[DFT-PBEsol] InGaN2 (Pmn21, no. 31) (remark: without LO-TO splitting): maximum zone-center phonon frequency (no LO-TO splitting) = 647 cm⁻¹
[EAM (force field)] TaMo3 (Immm, no. 71), shear strain of +3% between the [010] and [001] directions (remark: without LO-TO splitting): maximum zone-center phonon frequency (no LO-TO splitting) = 259 cm⁻¹
[DFT-r2SCAN] Cu2CdTiS4 (I-42m, no. 121), -1.5% strain along the [100] axis, no transverse cell relaxation (remark: without LO-TO splitting): maximum zone-center phonon frequency (no LO-TO splitting) = 420 cm⁻¹
[SevenNet-0 (machine-learned potential)] HfZr2Rh (P4/mmm, no. 123) (remark: without LO-TO splitting): maximum zone-center phonon frequency (no LO-TO splitting) = 158 cm⁻¹
[EAM (force field)] TaNiCuAl (F-43m, no. 216) (remark: without LO-TO splitting): maximum zone-center phonon frequency (no LO-TO splitting) = 260 cm⁻¹
[MACE-MPA-0+D3(BJ) (machine-learned potential)] Sn3SSe5 (R3), +1.2% shear strain between [1-100] and [11-20] (remark: without LO-TO splitting): maximum zone-center phonon frequency (no LO-TO splitting) = 270 cm⁻¹
[DFT-r2SCAN] Be4Si3CN8 (C2, no. 5), -3.6% strain along the [001] axis, no transverse cell relaxation (remark: without LO-TO splitting): maximum zone-center phonon frequency (no LO-TO splitting) = 1099 cm⁻¹
[DFT-r2SCAN] LaAgGa2 (R-3m, no. 166) (remark: without LO-TO splitting): maximum zone-center phonon frequency (no LO-TO splitting) = 183 cm⁻¹
[DFT-PBEsol] hexagonal tricobalt nitride, +1.5% strain along the [0001] axis, no transverse cell relaxation (remark: without LO-TO splitting): maximum zone-center phonon frequency (no LO-TO splitting) = 576 cm⁻¹
[r2SCAN+rVV10] stannous bromide (C2/m, no. 12), at 4 GPa (remark: without LO-TO splitting): maximum zone-center phonon frequency (no LO-TO splitting) = 174 cm⁻¹
[PET-OMAD-S (machine-learned potential)] MnIr (Pmma) (remark: not the ground state; without LO-TO splitting): maximum zone-center phonon frequency (no LO-TO splitting) = 277 cm⁻¹
[DFT-HSE06] YHfN2 (R-3m, no. 166) (remark: without LO-TO splitting): maximum zone-center phonon frequency (no LO-TO splitting) = 568 cm⁻¹
[PET-MAD-S 1.6 (machine-learned potential)] Hf2Si2TeSe (P4mm, no. 99) (remark: without LO-TO splitting): maximum zone-center phonon frequency (no LO-TO splitting) = 327 cm⁻¹
[BEEF-vdW] Te2As2S (R-3m) (remark: without LO-TO splitting): maximum zone-center phonon frequency (no LO-TO splitting) = 220 cm⁻¹
[MACE-MPA-0 (machine-learned potential)] TiAgF6 (P-1, no. 2), biaxially strained by +1.5% in the (001) plane (remark: without LO-TO splitting): maximum zone-center phonon frequency (no LO-TO splitting) = 603 cm⁻¹
[DFT-PBEsol] t-hafnium dioxide, uniaxial strain ∥ [110]: +2% (remark: without LO-TO splitting): maximum zone-center phonon frequency (no LO-TO splitting) = 649 cm⁻¹; vs experiment: unstrained HfO2 (P21/c): highest zone-centre phonon 773 cm⁻¹ (Raman scattering)